DFT results

Calculations on a neutral Mg vacancy (site 1 of 2) in Mg4ZrNb3N8 (R-3m) (32-atom cell) with hybrid DFT (HSE06) (remark: doubtful: the average over energy may be far from the value at the Fermi level itself, and can even change the other way) yield a density of states within about 0.4 eV of the Fermi energy of 0.201 states/eV per atom.
Calculations on the (100) surface of Fe8Co2Si (C2/m) (13.7 Å film) with HISS yield a net magnetic moment μ of 2.4 Bohr magnetons per atom.
Calculations on the H(i)^0 defect in Zr6CI12 (R-3, No. 148) (38 atoms per supercell, pure elements as reference) with r²SCAN+rVV10 yield a defect formation enthalpy ΔH_f of 0.3 eV.
With BEEF-vdW, we obtain for Cd4Sn4Se5STe2 (I4mm, No. 107) a density of states within about 0.4 eV of the Fermi energy of 0.188 states/eV per atom.
Calculations on vanadium incorporated on the Cd sublattice in Cd2HgTe3 (C2, No. 5) (12.5% V substitution) with LMBJ yield a total spin magnetic moment of the cell of 3 μB and a maximum site-projected spin moment of 2.437 μB.
Calculations on Mn substituting for Mo (site 1 of 2) in Mo2GaC (R3m) (12.5% Mn) with DFT (r2SCAN) yield a density of states within about 0.4 eV of the Fermi energy of 0.461 states/eV per atom, a spin polarization near the Fermi level of -5.66 %, a total spin magnetic moment of the cell of 2.911 μB and a maximum site-projected spin moment of 3.049 μB.
Calculations on the (10-11) facet of CaPt6B2 (P6/mmm, No. 191) (14.4 Å thick) with hybrid DFT (HSE06) (remark: doubtful: it includes the strain energy of another functional's geometry) yield a γ_surf of 1.7 J/m2.
Calculations on NiPt3TiSi3 (Cmm2, No. 35) with DFT-PBEsol yield an E_f of -0.6 eV/atom.
Calculations on the Pt(i)^0 defect in Pt2Au13 (P-1, No. 2) (supercell of 30 atoms, under platinum-rich conditions) with MACE-MPA-0 (machine-learned potential) yield a defect formation enthalpy ΔH_f of 3.4 eV.
Calculations on Mg3Cd3Se5Te (P3m1, No. 156) with rVV10 yield a computed largest eigenvalue gap in the neighborhood of the Fermi level of 0.295 eV and a computed E_gap (HOMO-LUMO) of 0.295 eV.
With hybrid DFT (HSE06), we obtain for a (010) surface slab of Pd6Cu5Ge (with a thickness of about 13 Å, orientation given in the ordered crystal's own axes) an electron work function of 4.6 eV.
With hybrid DFT (HSE06), we obtain for the Na(Sn) defect in Sr2SnO4 (P42/ncm, No. 138) (1 of 4 replaced) a computed largest eigenvalue gap in the neighborhood of the Fermi level of 2.374 eV, a computed E_gap (HOMO-LUMO) of 0.429 eV, a total spin magnetic moment of the cell of 3 μB and a maximum site-projected spin moment of 0.846 μB. As measured, undoped Sr2SnO4 (Cmce) has an optical gap of 4.6 eV (roughly, at an unstated temperature, by optical absorption).